DD-r2SCANH with spin-orbit coupling predicts that orthorhombic Sr2Si has a theoretical band gap of 0.91 eV.

G0W0 with spin-orbit coupling predicts that Cd5Te4S in P3m1 has a theoretical band gap of 0.98 eV.

HSE06 predicts that K2Te2O5 in P21/c has a theoretical band gap of 4.63 eV.

r2SCAN gives hexagonal Zr5AgSb3 in P6_3/mcm a theoretical band gap of 0.00 eV.

B3LYP gives triclinic Pb7CrZr8O24 in P1 a theoretical band gap of 3.57 eV.

G0W0 with spin-orbit coupling gives tetragonal Tl2InGaTe4 in I-42m a theoretical band gap of 1.08 eV. When Tl2InGaTe4 (alloy, I4/mcm) is measured, the band gap is 0.85 eV (thermal gap from resistivity and Hall carrier density).

HSE06 predicts that monoclinic CrBr3 has a theoretical band gap of 2.92 eV. When CrBr3 (R-3) is measured, the optical gap is 1.68 eV (4.2 K, optical absorption).

r2SCAN+rVV10 gives orthorhombic MgZn3Ga2 in Immm a theoretical band gap of 0.00 eV.